DFT-LDA predicts that the (010) surface of Na6ZnSn2 [C2/m] (10.9 Å film) (remark: doubtful: it includes the strain energy of another functional's geometry) has a surface energy of 0.43 J/m². DFT (PBE) gives orthorhombic Bi2Se3 [Pnma] a volume of 30.3 Å³ per atom. Experiment gives it a volume of 28.11 Å³/atom (diffraction). r2SCAN meta-GGA predicts that zinc on the gold site (ZnAu) in purple plague (Al$_{2}$Au) [Fm-3m] (substituted fraction x = 1/16) (remark: doubtful) has a substitution energy of 1.29 eV. SevenNet-l3i5 (machine-learned potential) gives the (001) face of C54 TiSi$_{2}$ (film 8.5 angstroms in thickness) a surface energy of 1.62 J/m². DFT (PBEsol) predicts that a (100) film of W2Ga5 (about 14 Å thick, with Ge for the outermost Ga) has a density of states within about 0.2 eV of the Fermi level of 0.526 states/eV per atom. HSE06@PBE predicts that the (11-20) surface of GaAlO3 [R3m] (10.8 Å film) has an electron affinity of 4.12 eV. PW91 gives the (110) face of delta′-Ti$_{2}$N [I4$_{1}$/amd] (film 10.2 angstroms in thickness) (remark: doubtful: it includes the strain energy of another functional's geometry) a surface energy of 2.89 J/m². DFT (PBEsol) gives the (001) face of BiIn [P4/nmm] (film 14.7 angstroms in thickness) (remark: doubtful) a density of states within about 0.2 eV of the Fermi level of 0.343 states/eV per atom.